DFT-r2SCAN predicts that In2Se (#58) (at a pressure of 4 GPa) has a calculated VBM–CBM gap of 0.00 eV. DFT-PBEsol gives HfTa2VC3 (#160) a calculated VBM–CBM gap of 0.00 eV. rVV10 predicts that C5H5ClIAs (P21/m) has a calculated minimum direct band gap of 2.312 eV. DFT-HSE06 predicts that SiO2 (#19) (+0.5% (001) biaxial strain) has a calculated minimum direct band gap of 7.380 eV. Experiment gives unstrained SiO2 (P42/mnm) an optical gap of 8.75 eV (single crystal, 290 K, optical absorption threshold).